Within WC, MgCd₃S₃Te (space group R3m) (remark: doubtful: it includes the strain energy of another functional's geometry) is found to have an E_f of -0.71 eV per atom.
When AlCo (Pm-3m) is measured, the formation enthalpy is -26.4 kcal/mol, or -0.572 eV/atom (298 K). AlCo (space group P4/mmm) was studied in DFT (PBEsol), where its E_f equals -0.62 eV per atom.
Zr₂HfCN₂ (space group I4mm) was studied in DFT (PBEsol), where its E_f equals -1.63 eV per atom.
Within DFT-LDA, In₂CO (space group I-42d) (remark: doubtful: it includes the strain energy of another functional's geometry) is found to have an E_f of -0.27 eV per atom.
Measurements on TiSi2 (Fddd) find a formation enthalpy of -170 kJ/mol (give or take 0.029, by high-temperature calorimetry). hexagonal C40 TiSi₂ was studied in HSE06 hybrid DFT, where its E_f equals -0.56 eV per atom.
Pb₄GeSn₃ (space group P-43m) was studied in DFT (PBEsol), where its E_f equals 0.22 eV per atom.
Within optB88-vdW, RuAl3 (space group P42/mnm) (remark: doubtful: it includes the strain energy of another functional's geometry) is found to have an E_f of -0.54 eV per atom.
Within r2SCAN meta-GGA, LaSeCl (space group Pnma) is found to have an E_f of -2.56 eV per atom.